Simulation summary

We ran PET-OMat-S (machine-learned potential) on GeSi2O6 in C2 (+3% shear strain between [010] and [100]) and found that its E(ε) − E(0) is 1.159 meV atom⁻¹ and its shear stress is 0.911 GPa.

When cubic perovskite BaTiO3 is calculated with DFT (PBE), the calculated lowest direct bandgap is 1.888 eV. Experimentally, it has a band gap of 3.41 eV (thermal gap from high-temperature equilibrium conductivity (above 600 C), conductivity minimum vs PO2).

We ran DFT (PBEsol) on Ga2Al5 in C2/m and found that its atomic volume is 16.5 Å^3/atom.

When K6NBr3 in Fm-3m is calculated with DFT (PBEsol), the formation enthalpy is -0.86 eV/atom.

When MnFeCo2Ni4 in Pmm2 is calculated with MEAM (force field) (remark: without LO-TO splitting), the highest-frequency Γ mode without LO–TO splitting is 305 cm⁻¹.

When ordered GeS0.5Se0.5 in R-3m is calculated with DFT (PBE), the lowest Γ-point phonon frequency excluding acoustic modes (imaginary reported as negative) is -107.8 cm⁻¹.

When ordered Sn0.5Si0.5O2 in Cmmm (+1% biaxial strain in the (001) plane) is calculated with PET-OMAD-S (machine-learned potential), the atomic volume is 10.1 Å^3/atom.

We ran PET-OMAD-S (machine-learned potential) on TaNb2WP4 in R3m and found that its elastic constant C44 is 108.0 GPa.

We ran MACE-MPA-0 (machine-learned potential) on SrSc2B2O7 in R32 and found that its formation enthalpy is -3.14 eV/atom.

We ran r2SCAN meta-GGA on KLaHf2O6 in Amm2 and found that its atomic volume is 13.9 Å^3/atom.

We ran DFT (PBEsol) on ordered In0.5Al0.5N in P3m1 (+1.5% biaxial strain in the (0001) plane) and found that its m_h* (harmonic average over directions) is 0.401 mₑ, its E(ε) − E(0) is 5.384 meV atom⁻¹ and its average in-plane stress (σ_xx + σ_yy)/2 (tensile > 0) is 4.332 GPa.

When beta-tin-type InSb in I-4m2 (+0.5% biaxial strain in the (001) plane) is calculated with DFT (PBEsol), the atomic volume is 26.9 Å^3/atom. Experimentally, unstrained InSb (F-43m) has a volume of 34.12 Å³/atom (diffraction).